First-principles data

L12 ScGa3 (space group Pm-3m) by DFT (PBEsol) (remark: without LO-TO splitting) => highest optical phonon frequency at Γ 255 cm^-1
LiF (space group Fm-3m) by DFT (PBEsol) => volume 8.0 Å3/atom [expt.: volume 8.17 Å³/atom (diffraction)]
W3Nb2 (space group I4/mmm) by r2SCAN meta-GGA => lowest zone-center optical phonon frequency (negative if imaginary) 104.7 cm^-1
rock-salt scandium nitride (space group Fm-3m) by DFT (PBEsol) => incompressibility 214 GPa [expt.: bulk modulus 221 GPa (powder, synchrotron XRD in a diamond anvil cell to 53.9 GPa)]
Zr2TaSbN4 (space group P-6m2) by DFT (PBEsol) => lowest zone-center optical phonon frequency (negative if imaginary) -81.82 cm^-1
alpha-alane (aluminum hydride), at 3 GPa by GW (G0W0@PBE) => calculated VBM–CBM gap 4.70 eV [expt.: AlH3 (R-3c) at ambient pressure: optical gap 3.72 eV (powder, UV-vis diffuse reflectance absorption edge)]
B2 RuGa (space group Pm-3m), at 1.5 GPa by r2SCAN meta-GGA => volume 13.4 Å3/atom [expt.: RuGa (Pm-3m) at ambient pressure: volume 13.64 Å³/atom (diffraction)]
ZrGeSb (space group P4/nmm) by rev-vdW-DF2 => calculated VBM–CBM gap 0.00 eV
face-centered cubic gold by DFT (PBEsol) => electronic DOS in a window of about ±0.4 eV centered on the Fermi energy 0.304 states/eV per atom, VRH shear modulus G 24.27 GPa, VRH Young's modulus 69.59 GPa, elastic stiffness constant C11 193.7 GPa, elastic stiffness constant C12 166.0 GPa, elastic stiffness constant C44 35.31 GPa [expt.: shear modulus 27 GPa, Young's modulus 77 GPa (298 K, commercial purity), C11 192.3 GPa (fcc, 300 K), C12 157 GPa (fcc, single crystal, 298 K), C44 42 GPa (cubic, single crystal, 296.5 K)]
zinc-blende aluminum phosphide (space group F-43m) by GW (G0W0@LDA) => calculated minimum direct energy gap 3.980 eV [expt.: smallest direct gap 3.63 eV (zincblende, at zone centre, extrapolated to 0 K)]
L12 ScPt3 (space group Pm-3m) by r2SCAN meta-GGA => volume 15.8 Å3/atom [expt.: volume 15.50 Å³/atom (diffraction)]
KI (space group Fm-3m) by DFT (PBE) => VRH shear modulus G 5.68 GPa, VRH Young's modulus 14.48 GPa, elastic stiffness constant C11 24.33 GPa, elastic stiffness constant C12 3.85 GPa, elastic stiffness constant C44 3.75 GPa, Voigt-Reuss-Hill Poisson ratio ν_VRH 0.274 [expt.: shear modulus 6 GPa, Young's modulus 14 GPa, C11 26.7 GPa (single crystal, 293 K, ultrasonic), C12 4.3 GPa (cubic, single crystal, 298 K), C44 3.7 GPa (cubic, single crystal, 298 K), Poisson's ratio 0.3]